Calculated properties

* MnSb [P63/mmc]: GGA-PBEsol cell volume per atom 19.1 Å³/atom [observed: volume = 21.57 Å³/atom (diffraction)]
* Al3NO3 [R-3m, rhombohedral], carbon at the nitrogen position (C_N), 1 in 4: GGA-PBE a 5.685 Å, lattice parameter c 14.27 Å, mean distance between the dopant and its 4 nearest neighbours 1.974 Å, volume change per atom 1.359 %
* HfZrTi2O8 [Pm, monoclinic], phosphorus at the oxygen position (P_O) (site 7 of 8), 1 in 16: RPBE net spin magnetisation per cell 1.001 Bohr magnetons, largest local magnetic moment (spin contribution) 0.344 Bohr magnetons
* GeO [P4/nmm], sheet, 2 layers: LDA ionization potential 5.24 eV
* Li2CrO3 (0 0 1) surface [C2/c, monoclinic], 4.7 Å film: GGA-PBE electron affinity (EA) 2.71 eV
* YIr2Si2 [I4/mmm, tetragonal], tin at the silicon position (Sn_Si), 1 in 10: GGA-PBE mean density of states in a window of roughly ±0.4 eV centred on EF 0.325 states/eV per atom
* CdF2, neutral Cd vacancy in a sheet, 36-atom cell: LAK work function Φ 9.29 eV
* PbSbAsO6 [P312, trigonal]: r²SCAN+rVV10 directional harmonic mean hole mass ⟨1/mh*⟩⁻¹ 0.635 mₑ, alloy formation enthalpy from the P-31m parent compounds PbSb2O6 and PbAs2O6 15.09 meV/atom
* Mg6S2Se3Te [P3m1, trigonal], bromine at the selenium position (Br_Se) (site 1 of 3), 1 in 12: r²SCAN+rVV10 (remark: doubtful) net spin magnetisation per cell 0.081 Bohr magnetons, largest local magnetic moment (spin contribution) 0.002 Bohr magnetons
* ordered In0.5Al0.5N (11-20) surface [R3m, rhombohedral], 9.9 Å film: HSE06@PBE calculated direct band gap 1.965 eV [observed: In0.5Al0.5N (alloy, wurtzite, P63mc): optical gap = 2.56 eV (film, sputtered on sapphire, degenerate n-type 10^20-10^21 cm-3, Burstein-Moss shifted)]
* Y2Pd2Pb [P4/mbm], (100) surface, 3.9 Å film: r²SCAN work function Φ 3.48 eV
* HfTiC2 [R-3m], Zr substituting for Ti, 1 in 7: GGA-PBE energy of substitution 0.08 eV
* ordered Ta0.5Nb0.5C [R-3m, rhombohedral]: GGA-PBEsol a 3.142 Å, lattice parameter c 15.41 Å, crystallographic density Dx 11.26 g/cm3, average nearest-neighbor distance 2.218 Å, minimum interatomic distance 2.212 Å
* Ti3TaSi8 [Cm, monoclinic], neutral carbon at an interstitial site (C_i), 24-atom cell: r²SCAN mean density of states in a window of roughly ±0.4 eV centred on EF 0.341 states/eV per atom
* LiPd2AsO4 [P4/nmm]: r²SCAN calculated VBM–CBM gap 0.89 eV
* MgZn3F8 [Immm]: SevenNet-l3i5+D3(BJ) (machine-learned potential) formation energy per atom -2.66 eV per atom
* Ti2SiGe [P-6m2], (010) surface, 5.2 Å film: GGA-PBEsol work function Φ 3.88 eV
* HfZr2N3 [P-3m1]: WC mean density of states in a window of roughly ±0.4 eV centred on EF 0.313 states/eV per atom
* HfTiBN [R3m], C substituting for N, 25% C: MS2 mean density of states in a window of roughly ±0.4 eV centred on EF 0.258 states/eV per atom
* BaSrZrSnO6 [Pmmm, orthorhombic]: GGA-PBEsol average distance from Sr to its 12 nearest neighbors 2.905 Å
* Sb2S3 [R-3m]: rev-vdW-DF2 cell volume per atom 24.3 Å³/atom [observed: Sb2S3 (Pnma): volume = 24.36 Å³/atom (diffraction)]
* delta′-NbN (10-10) surface [P63/mmc, hexagonal], 7.7 Å film: r²SCAN γ_surf 2.39 J m⁻²
* HfZrTiN3 [P3m1], neutral Zr vacancy, 24-atom cell, from the pure elements: MS2 (remark: doubtful: it includes the strain energy of another functional's geometry) defect formation energy 2.67 eV
* MnB, thin (001)-oriented layer, about 8 Å thick, with Fe for the outermost Mn: r²SCAN mean density of states in a window of roughly ±0.2 eV centred on EF 0.392 states/eV per atom, spin polarization P close to the Fermi level -17.21 %, largest local magnetic moment (spin contribution) 2.543 Bohr magnetons
* Cd2HgSSe2 (1 0 0) surface [Imm2, orthorhombic], 8.5 Å film: GGA-PBEsol γ_surf 0.31 J m⁻²
* CaAl2Si2 [P-3m1], neutral Si vacancy, under +1% of biaxial strain in the (0001) plane, 30-atom cell, from the pure elements: LDA (remark: doubtful: it includes the strain energy of another functional's geometry) defect formation energy 1.96 eV
* SrVN2 (0 1 0) surface [P21/c, monoclinic], 11.0 Å film: GGA-PBEsol work function Φ 2.99 eV
* GaSBr [Pmmn, orthorhombic], freestanding sheet, 2 layers: LDA calculated VBM–CBM gap 1.29 eV
* Ba2ScTaO6 [Amm2, orthorhombic], phosphorus at the oxygen position (P_O) (next to 2 Ta), 8.33% P: r²SCAN net spin magnetisation per cell 1 Bohr magnetons, largest local magnetic moment (spin contribution) 0.358 Bohr magnetons
* Ga3PAsSb [P3m1], neutral As vacancy, 24-atom cell: GGA-PBEsol mean density of states in a window of roughly ±0.4 eV centred on EF 0.221 states/eV per atom
* Li3FeN2 [C2/c, monoclinic], silver at the lithium position (Ag_Li) (next to 2 Fe, 4 Li and 4 N), 1 in 12: r²SCAN mean density of states in a window of roughly ±0.4 eV centred on EF 0.332 states/eV per atom, spin polarization P close to the Fermi level 50.97 %, net spin magnetisation per cell 10.59 Bohr magnetons, largest local magnetic moment (spin contribution) 2.422 Bohr magnetons
* ScNbSi2 (1 0 0) surface [Pmn21, orthorhombic], 3.7 Å film: GGA-PBE ionization potential 4.09 eV